Volume, by material and method

C20H22O4 (C2)
- calculated, r²SCAN+rVV10: 8.82 Å³/atom
- experiment: 9.49 Å³/atom (200 K, diffraction)

C12H12N10O10S2Zn (P-1)
- calculated, r²SCAN+rVV10: 10.62 Å³/atom
- experiment: 10.98 Å³/atom (293 K, diffraction)

Sn3(BF4)F5 (P21/c)
- calculated, r²SCAN+rVV10: 15.06 Å³/atom
- experiment: 16.17 Å³/atom (diffraction)

Ce2PdGa12 (P4/nbm)
- calculated, r2SCAN: 19.22 Å³/atom
- experiment: 19.31 Å³/atom (diffraction)